{"compound": "GaMn4CuS8", "space_group": "F-43m", "method": "DFT-r2SCAN", "G [GPa]": 27, "E-modulus [GPa]": 72}
{"compound": "FeSrSbO5", "space_group": "Pbam", "method": "r²SCAN+U", "volumetric mass density [g/cc]": 5.42, "energy relative to competing phases [meV atom⁻¹]": 68}
{"compound": "disodium trititanate", "space_group": "P2_1/m", "method": "DFT-r2SCAN", "volumetric mass density [g/cc]": 3.46, "energy relative to competing phases [meV atom⁻¹]": 8, "atomization energy per atom [eV atom⁻¹]": 6.03, "lab value": "density = 3.425 g/cm³ (298 K)"}
{"compound": "SrAl2S4", "space_group": "Cccm", "method": "DD-r²SCANH with spin-orbit coupling", "difference between the lowest direct and fundamental band gaps (E_dir − Eg) in DD-r2SCANH [eV]": 0.02}
{"compound": "indium digermanate(001)", "space_group": "C2/m", "method": "DFT-r2SCAN", "surface energy σ [J m-2]": 1.1}
{"compound": "IrGeAs", "space_group": "Pmn2_1", "method": "r²SCAN+rVV10", "magnetization M [μB/atom]": 0.0}
{"compound": "PrPd2Sn4", "space_group": "Cmcm", "system": "(110) surface", "method": "r²SCAN+rVV10", "surface energy σ [J m-2]": 1.1}
{"compound": "WLuN2(103)", "space_group": "Pnma", "method": "r²SCAN+rVV10", "surface energy σ [J m-2]": 2.5}
{"compound": "ordered Ba0.75Sr0.25MgF4", "space_group": "Cm", "method": "DFT-r2SCAN", "κph,a (300 K, r2SCAN BTE) [W m-1 K-1]": 1.14, "r2SCAN lattice thermal conductivity κL in the b direction at 300 K from the phonon Boltzmann equation [W m-1 K-1]": 1.34, "lattice thermal conductivity κL in the c direction at 300 K from the phonon BTE with the r2SCAN functional [W m-1 K-1]": 1.31, "mean free path above which phonons carry half of the heat at 300 K (Boltzmann transport, r²SCAN) [nm]": 7.6, "isotopically pure average lattice thermal conductivity at 300 K (r2SCAN, BTE) [W m-1 K-1]": 1.23, "Γ_4ph/Γ_total of heat-carrying phonons at 300 K (r2SCAN, BTE) [%]": 19.0}
{"compound": "ordered Mg0.5Cd0.5Te", "space_group": "P-4m2", "method": "DFT-r2SCAN", "optical permittivity ε_opt": 6.05}
{"compound": "BiTl3Te", "space_group": "P2_1/m", "method": "DFT-r2SCAN", "E_form [eV atom⁻¹]": -0.2}
{"compound": "Ga3Au2", "space_group": "P-3m1", "method": "r²SCAN+rVV10", "magnetization M [μB/atom]": 0.0}
{"compound": "Ta3ScO9", "space_group": "P2_1/m", "method": "DFT-r2SCAN", "E_form [eV atom⁻¹]": -3.2}
{"compound": "K2Cu2ThS4", "space_group": "C2/m", "method": "DFT-HSE06", "computed minimum direct band gap [eV]": 2.09, "volumetric mass density [g/cc]": 4.45, "energy relative to competing phases [meV atom⁻¹]": 2, "lab value": "band gap = 2.17 eV (optical measurement)"}
{"compound": "FeLi4Si2O7", "space_group": "Cc", "method": "r²SCAN+U", "remark": "the magnetic order is undecided", "site magnetic moment (max.) [μB]": 3.33, "saturation magnetisation μ_0M_s [T]": 0.33, "energy advantage of parallel spin alignment over the best alternative arrangement [meV per magnetic atom]": 0.0}
{"compound": "SnInCuSe4", "space_group": "I-4", "method": "r²SCAN+rVV10", "κph,a (300 K, r2SCAN BTE) [W m-1 K-1]": 3.44, "r2SCAN lattice thermal conductivity κL in the b direction at 300 K from the phonon Boltzmann equation [W m-1 K-1]": 3.44, "lattice thermal conductivity κL in the c direction at 300 K from the phonon BTE with the r2SCAN functional [W m-1 K-1]": 4.81, "mean free path above which phonons carry half of the heat at 300 K (Boltzmann transport, r²SCAN) [nm]": 63.7, "isotopically pure average lattice thermal conductivity at 300 K (r2SCAN, BTE) [W m-1 K-1]": 3.96, "Γ_4ph/Γ_total of heat-carrying phonons at 300 K (r2SCAN, BTE) [%]": 14.3}